Compound, Space group, System, Functional, Remark, Result, measured
Cu5Al, P-62m, -, PBEsol, -, volume 12 Å³ per atom, -
Sc2BiSb, P3m1, 2/2 superlattice, MACE-MPA-0 (machine-learned potential), -, volume 27 Å³ per atom, -
CoIn2, P4/mmm, -, HSE06, -, density of states within about 0.4 eV of the Fermi level 0.415 states/eV per atom, -
Ta6AgAu, P4/mmm, 1/1 superlattice, LDA, -, density of states within about 0.4 eV of the Fermi level 0.838 states/eV per atom, -
BaPtSnGe2, I4mm, -, HSE06, -, theoretical band gap 0.0 eV, -
Co4Al4GaGe, P-3m1, 1/1 superlattice, SevenNet-l3i5 (machine-learned potential), -, bulk modulus 155 GPa, -
ordered In0.5Ga0.5Se, -, free-standing 2D crystal, SCAN, -, theoretical band gap 1.9 eV, -
LaAgIn3, I4mm, -, HSE06, -, theoretical band gap 0.0 eV, -
TaMoRhCu5, Cm, 2 + 2 superlattice, LDA, -, density of states within about 0.4 eV of the Fermi level 0.797 states/eV per atom, -
Ta5VPdAu, Pmm2, 1/1 superlattice, rMS-RPBEl, doubtful: it includes the strain energy of another functional's geometry, formation energy -0.2 eV per atom, -
Pt2Ni, I4/mmm, -, PBEsol, doubtful, magnetocrystalline anisotropy (positive for an easy axis) -0.059 meV/atom; magnetocrystalline anisotropy per volume (positive for an easy axis) -0.698 MJ/m³, -
A15 Mo3Ga, -, -, r2SCAN+SOC, -, formation energy -0.2 eV per atom, "formation enthalpy = -66.4 kJ/mol (powder, high-temperature direct synthesis calorimetry)"
RhLiZnGa, Pm, 1/1 superlattice, PET-OMAD-S (machine-learned potential), -, formation energy -0.5 eV per atom, -
Ta2Mo2CoIrRh2, Pmmm, 1/1 superlattice, v2-sregTM, -, theoretical band gap 0.0 eV, -
BaSrPb2Br2, R-3m, 2 + 2 superlattice, SevenNet-l3i5 (machine-learned potential), -, bulk modulus 24 GPa, -
CdZn5Se3S3, R3, 2/2 superlattice, PBEsol, -, mean electron effective mass 0.12 electron masses, -